alpha-W2C (P-3m1, #164) | MACE-MPA-0 (machine-learned potential) | average volume per atom: 12.6 A^3/atom
LaY (R-3m, #166) | PBEsol | average volume per atom: 32.3 A^3/atom
InGaN2 (P-4m2, #115) | PET-OMat-S+D3(BJ) (machine-learned potential) | average volume per atom: 13.5 A^3/atom
Cd5Se2Te3 (I-4m2, #119), at 1 GPa | PET-OMat-S (machine-learned potential) | average volume per atom: 32.8 A^3/atom
SnGe (F-43m), at 4.5 GPa | PET-OMat-S (machine-learned potential) | average volume per atom: 27.7 A^3/atom
Mg2ScTa (Pmm2, #25), +2.4% biaxial strain in the (001) plane | PBEsol | average volume per atom: 20.7 A^3/atom
ScInN2 (R-3m, #166), -1.6% biaxial strain in the (0001) plane | PET-OMat-S+D3(BJ) (machine-learned potential) | average volume per atom: 11.7 A^3/atom
AlIn3P4 (P-43m, #215) | WC | average volume per atom: 24.5 A^3/atom
FeTaO2Se2 (P2/m, #10) | PET-OMat-S (machine-learned potential) | average volume per atom: 16.8 A^3/atom
Al2PAs (P3m1, #156), -3% uniaxial strain along [0001] | PBE | average volume per atom: 21.8 A^3/atom
δ2-MoN, -4.5% uniaxial strain along [0001] | LDA | average volume per atom: 9.5 A^3/atom; vs experimental value: unstrained MoN (P63mc): volume = 10.01 Å³/atom (diffraction)
zinc-blende GaSb (F-43m) | TPSS | average volume per atom: 29.4 A^3/atom
CdPbSeTe (P3m1, #156) | PET-MAD-S 1.6 (machine-learned potential) | average volume per atom: 37.7 A^3/atom
GaSbSeTe2 (Imm2, #44) | PET-MAD-S 1.6 (machine-learned potential) | average volume per atom: 27.2 A^3/atom
Cd2SSe (Cm, #8) | MACE-MPA-0 (machine-learned potential) | average volume per atom: 28.2 A^3/atom
In4Ga4SSe7 (P3m1) | SevenNet-l3i5+D3(BJ) (machine-learned potential) | average volume per atom: 26.8 A^3/atom
Mn2Ir4HgGe (R-3m, #166), +3% biaxial strain in the (0001) plane | PBE | average volume per atom: 15.5 A^3/atom
ScB2N3 (Fmm2) | rVV10 | average volume per atom: 10.2 A^3/atom
YAuCu4 (F-43m, #216), +1.5% biaxial strain in the (001) plane | SevenNet-l3i5 (machine-learned potential) | average volume per atom: 15.3 A^3/atom
In5Ga3Te3Se5 (Cm, #8) | PBE+D3(BJ) | average volume per atom: 29.6 A^3/atom
hexagonal TaSi2 | r2SCAN+SOC | average volume per atom: 14.4 A^3/atom; vs experimental value: volume = 14.47 Å³/atom (diffraction)
Li2NbTaSe6 (R-3, #148) | PBEsol | average volume per atom: 21.0 A^3/atom
MgPtTiO4 (Imma, #74), -2% uniaxial strain along [001] | PBEsol | average volume per atom: 11.8 A^3/atom
moissanite-6H (SiC), started as P63mc | r2SCAN | average volume per atom: 10.3 A^3/atom; vs experimental value: volume = 10.36 Å³/atom (6-layer polytype, diffraction)
As2Sn2O7 (Fd-3m, #227) | r2SCAN+D3(BJ)-ATM | average volume per atom: 12.1 A^3/atom
Ta5TiN3 (Cm, #8) | PBE | average volume per atom: 13.3 A^3/atom
Ge | SCAN | average volume per atom: 23.0 A^3/atom; vs experimental value: volume = 22.63 Å³/atom (298 K, diffraction)
CrCdSTe (P3m1, #156), -0.5% uniaxial strain along [1-100] | PBEsol | average volume per atom: 21.0 A^3/atom
YSc2AlN4 (Cm, #8), +2% biaxial strain in the (001) plane | SevenNet-l3i5 (machine-learned potential) | average volume per atom: 12.1 A^3/atom
InGaNAs (Pmm2, #25) | PBE | average volume per atom: 19.4 A^3/atom
InB3N4 (Imm2, #44) | r2SCAN+rVV10 | average volume per atom: 11.1 A^3/atom
Y3AlN4 (R-3m) | r2SCAN | average volume per atom: 13.1 A^3/atom